Q: What does DFT-r2SCAN give for L21 ScNi2Ga?
A: The atomic volume is 13.4 Å³ per atom.
In the lab, it shows a volume of 13.67 Å³/atom (diffraction).

Task: estimate the DFT-r2SCAN result for GaN: GaN with 4 H added, structure 3f3da1.
Answer: energy referenced to the starting point -1.91 eV

Task: estimate the DFT-PBEsol result for a doped AlGaAsP layer (d = 1.5 µm, N = 1·10¹⁵ cm⁻³).
Answer: energy relative to the constituent binaries 24.0 meV atom⁻¹

Q: What does DFT-r2SCAN give for SrTi2Al20 [Fd-3m]?
A: The magnetization M is 0.00 μ_B/atom.

Q: What does DFT (LDA) give for cubic Lu2Ge2O7?
A: The D_calc is 8.78 g/cm3.

Q: What does DFT-r2SCAN give for the CsCl-type TiBe(111) surface?
A: The E_surf is 2.74 J/m2.

Q: What does DFT-PBEsol give for Lu2PdAg [Fm-3m]?
A: The D_calc is 11.46 g/cm3 and the DOS at the Fermi level is 0.62 per eV per atom.

Q: What does DFT-r2SCAN give for Y2HfS5 [Pnma]?
A: The formation energy per atom is -2.17 eV/atom.

Task: estimate the DFT-r2SCAN result for LaInS3 [Pnma].
Answer: magnetization M 0.00 μ_B/atom

Q: What does DFT-r2SCAN give for La2Th3N4 [R-3m]?
A: The formation energy per atom is -1.49 eV/atom.

Q: What does DFT-r2SCAN give for the AcRhN(110) surface [P4/mmm]?
A: The WF is 2.72 eV.

Task: estimate the r²SCAN+rVV10 result for 3R-LaCuO2.
Answer: average sound velocity vm 2.36 km/s, longitudinal sound velocity along the fastest direction 6.17 km/s, slowest speed of sound in any crystal direction 1.32 km/s, longitudinal acoustic impedance of the polycrystalline aggregate 28.1 MRayl and minimum lattice thermal conductivity at 300 K (Cahill model) 0.71 W/m-K

Q: What does DFT-r2SCAN give for YInO2 [R-3m]?
A: The atomic volume is 17.9 Å³ per atom.

Task: estimate the DFT code (LDA) result for Ti on nitride planes Al·Al·Al·Al·Al·Al·Al·Al on GaN at −2.1% strain, In in channel plane 2 (remark: planes in order from the GaN).
Answer: 2DEG sheet density 37.2 10¹²/cm², average potential barrier height 1.54 eV, lowest buckling distance among the nitride planes 0.57 Å, depth of the confined electron gas 3.42 Å and sub-band separation 1.11 eV

Q: What does DFT-PBEsol give for Sc3Si5 on silicon with a substrate doping of 2.5 × 10²⁰ cm⁻³?
A: The interfacial separation energy is 2.73 J/m2 and the depth of EF in the slab's own bands is 0.020 eV.

Task: estimate the r²SCAN+rVV10 result for LuAgTe2 [P-421m].
Answer: magnetization M 0.00 μ_B/atom

Task: estimate the r²SCAN+rVV10 result for the La3SbAs2(01-12) surface [P-3m1].
Answer: WF 3.80 eV

Q: What does VASP (PBE, initial state) give for a surface of H2N–Si–O–Si(O)(O)–H dimers (strain ε = +1%)?
A: The O 1s XPS peak shift is -0.22 eV and the Si 2p chemical shift for the right-hand atom is 1.34 eV.

Task: estimate the r²SCAN+rVV10 result for CsRuRhP2 [I-4m2].
Answer: D_calc 5.98 g/cm3, atomization energy per atom 4.92 eV/atom and DOS at the Fermi level 0.273 per eV per atom

Task: estimate the PBE+U result for NiO/NiO/NiO/Ag(100) under 2% tensile strain.
Answer: φ 3.62 eV, ordering energy 65.7 meV, film stress 3.20 N/m and interfacial separation energy 0.511 J/m2

Task: estimate the r²SCAN+rVV10 result for AlTe2 [R-3m].
Answer: magnetization M 0.00 μ_B/atom

Task: estimate the VASP (PBEsol) result for SnS with 10^19.95 potassium dopant atoms per cubic centimetre, synthesized at 500 °C with the anion share set to 0.98.
Answer: log10 p (cm^-3) 19.99, log₁₀(compensating charge density/cm⁻³) 13.92 and supersaturation (μ − μ_sat) 0.0186 eV

Task: estimate the DFT-r2SCAN result for V2Si2O9 [Cm].
Answer: formation energy per atom -2.68 eV/atom

Task: estimate the DFT-r2SCAN result for Mg2AlO2(BO3) [Pbam].
Answer: EST (hole) 0.94 eV and separation between the STH level and the top of the valence band 2.55 eV